First-principles data

MgMnO2 in C2/m, on the lattice of CdMnO2 by PBE => highest spin moment of any atom 4.466 μB
MnFeCo3Pd3 in Pmmm, +4.5% shear strain between [100] and [001] by LDA => magnetic moment 1.27 μB per atom
NbMoV2O8 in Pmmm by PBEsol => magnetic moment 0.32 μB per atom
ordered Hf0.5Zr0.5O2 in P-4m2 by HSE06@PBE => theoretical bandgap 6.29 eV
2H-SiC in P63mc, -0.8% biaxial strain in the (10-10) plane by GFN1-xTB (tight binding) => hole effective mass m_h* harmonically averaged over directions 1.082 m_0, strain energy 2.121 meV per atom, mean in-plane normal stress in the tension-positive convention -3.776 GPa; vs experimental value: unstrained SiC (4H, P63mc): hole mass = 1 m_e (300 K)
Mo2RhCoAl4 in R-3m, at 12 GPa by r2SCAN+rVV10 => density of states within about 0.2 eV of the Fermi energy 0.901 states/eV per atom, highest spin moment of any atom 1.314 μB
Gd2NiCu4B4 in C2/m by PBE+U => magnetic moment 1.30 μB per atom
ordered Hf0.75Ti0.25O2 in Pmm2 by BLYP => hole effective mass m_h* harmonically averaged over directions 1.587 m_0
VSnS4 in P3m1, -0.5% biaxial strain in the (0001) plane by PBE+D3(BJ) => magnetic moment 0.17 μB per atom
PdMnSbBi in P3m1, +1.5% biaxial strain in the (0001) plane, other dimensions held by PBEsol => magnetic moment 0.00 μB per atom
Mn3AsO4F3 in R3 by PBE+U => formation energy from the elements -2.25 eV/atom
ScNbP2Cl2 in Pm by PBE+D3(BJ) => bulk modulus B 83 GPa
ordered W0.25Mo0.75Te2 in Imm2, -1% biaxial strain in the (010) plane by rev-vdW-DF2 => length of lattice vector a 3.500 Å, lattice parameter b 28.28 Å, c lattice constant 6.062 Å, ρ 8.261 g/cc, average nearest-neighbour interatomic distance 2.726 Å, shortest Te–neighbor distance in the first coordination shell 2.725 Å
cubic HfO2 in Fm-3m by LDA => formation energy from the elements -3.96 eV/atom; vs experimental value: HfO2 (phase not stated): formation enthalpy = -273.6 kcal/mol (298.15 K, combustion calorimetry)
Mg2ZrVS6 in R3 by PET-OMat-S (machine-learned potential) => elastic stiffness c44 24.55 GPa, Poisson's ratio (Voigt–Reuss–Hill average) 0.331, longitudinal wave velocity of the polycrystalline aggregate 5.805 km s⁻¹, transverse acoustic velocity v_T in polycrystalline form 2.921 km s⁻¹, Debye characteristic temperature from elastic data 359.5 K
hcp Hf in P63/mmc, at 1.5 GPa by r2SCAN => V/N 22.2 Å³/atom; vs experimental value: Hf (P63/mmc) at ambient pressure: volume = 22.38 Å³/atom (diffraction)
TiVO4 in I-4m2, -1.2% biaxial strain in the (110) plane by PET-OMat-S (machine-learned potential) => strain energy 2.106 meV per atom, mean in-plane normal stress in the tension-positive convention -2.455 GPa
CoZnTe2 in P-4m2, +3% biaxial strain in the (001) plane, other dimensions held by PBEsol => magnetic moment 0.00 μB per atom
Ag2Cu3NiSn2 in Amm2, -1% biaxial strain in the (001) plane by PBEsol => density of states within about 0.2 eV of the Fermi energy 0.384 states/eV per atom, mean in-plane normal stress in the tension-positive convention -1.574 GPa
trogtalite (CoSe2) by PET-MAD-S 1.6 (machine-learned potential) => V/N 16.4 Å³/atom; vs experimental value: volume = 16.76 Å³/atom (diffraction)
HfTiO4 in P21/c by SevenNet-0 (machine-learned potential) => V/N 11.7 Å³/atom
TaNbCo4 in F-43m, +2% uniaxial strain along [001] by PBEsol => density of states within about 0.2 eV of the Fermi energy 1.514 states/eV per atom, spin polarization near E_F -9.36 %, highest spin moment of any atom 0.220 μB, strain energy 4.162 meV per atom, uniaxial stress (+ tensile, − compressive) 5.531 GPa
In4GaAl2P7 in R3m by PBEsol => formation energy from the elements -0.31 eV/atom
Co5PdGe2Si in Amm2, at 3 GPa by PBEsol => length of lattice vector a 3.463 Å, lattice parameter b 10.42 Å, c lattice constant 5.860 Å, ρ 9.024 g/cc, average nearest-neighbour interatomic distance 2.277 Å, mean radius of the first coordination shell around the cobalt site 2.482 Å
CuNiSeTe in Pmm2, on the lattice of CuFeSeTe by LDA => density of states within about 0.4 eV of the Fermi energy 0.975 states/eV per atom
B2 CoAl by PBEsol => formation energy from the elements -0.63 eV/atom; vs experimental value: formation enthalpy = -26.4 kcal/mol, or -0.572 eV/atom (CsCl type)
B2 RuAl in Pm-3m, -1.6% uniaxial strain along [001] by PBEsol => lowest zone-center optical phonon frequency (negative if imaginary) 323.3 cm^-1
linnaeite (Co3S4), +1.5% biaxial strain in the (110) plane by PET-MAD-S 1.6 (machine-learned potential) => strain energy 4.034 meV per atom, mean in-plane normal stress in the tension-positive convention 2.929 GPa
anti-Ruddlesden-Popper Sr4Sb2O by r2SCAN (remark: without LO-TO splitting) => ω_max(Γ) 303 cm^-1
Hg2Zn3S3Se2 in R3m by PET-MAD-S 1.6 (machine-learned potential) (remark: without LO-TO splitting) => ω_max(Γ) 330 cm^-1
SrAl2TiO6 in I-42m by rigid-ion Morse (force field) (remark: doubtful: it relaxed to a cell whose proportions differ from the given one's by over 8%) => V/N 10.5 Å³/atom
CuCo2Ni in Pmm2 by PBE => longest Ni bond length in the first coordination shell 2.515 Å